tellurium dioxide (space group Pnna, orthorhombic) by r2SCAN+D4 -> V/N 14 Å^3/atom [lab value: TeO2 (P41212): volume 14.70 Å³/atom (diffraction)]